First-principles data

With DD-r2SCANH with spin-orbit coupling, we obtain for orthorhombic BaCu2GeSe2S2 [Ama2, No. 40] an E_g^dir − E_g (DD-r2SCANH) of 0.20 eV.

With DFT-r2SCAN, we obtain for the (121) surface of CaNbO3 [Pnma] a work function φ of 2.97 eV.

With DFT-r2SCAN, we obtain for Zr2AlSi [Amm2] a shear modulus G of 80 GPa and an E of 199 GPa.

With an estimate of Ce³⁺'s light (PBEsol ΔSCF and a learned potential's force constants, scaled to measurement), we obtain for trigonal Sr9Lu3ScGa2O18 [P-3, No. 147] an estimated E_em (Ce³⁺, 5d→4f) of 1.83 eV.

With DFT-r2SCAN, we obtain for orthorhombic TaIrGe [Pnma, No. 62] an enthalpy of formation of -0.49 eV per atom.

With DFT-r2SCAN, we obtain for monoclinic Ta4RePt2(010) surface [P21/m, No. 11] an E_surf of 2.38 J m⁻².

As measured, As2Se3 (amorphous) has a bulk modulus of 14 GPa (adiabatic). With r2SCAN+D4, we obtain for triclinic arsenic selenide [P-1, No. 2] a bulk modulus K of 15 GPa.

Calculations on tetragonal Y2MnRh5B2 [P4/mbm, No. 127] with DFT-r2SCAN yield a net magnetic moment μ of 0.00 μB per atom.

Calculations on the point defect V_Te^× in trigonal Li2Sr3GeTe2 [P-3m1, No. 164] with r2SCAN+rVV10 yield a change in net magnetic moment per vacancy of 0.00 μ_B.

With DFT-r2SCAN, we obtain for CsNb3O8 [Cmcm] a shear modulus G of 16 GPa and an E of 45 GPa.

With r2SCAN+rVV10, we obtain for 2H-GeSi(21-30) surface an E_surf of 1.39 J m⁻².

With r2SCAN+rVV10, we obtain for CsNbWO5F2 [P21] a volume per atom of 15.3 Å^3/atom.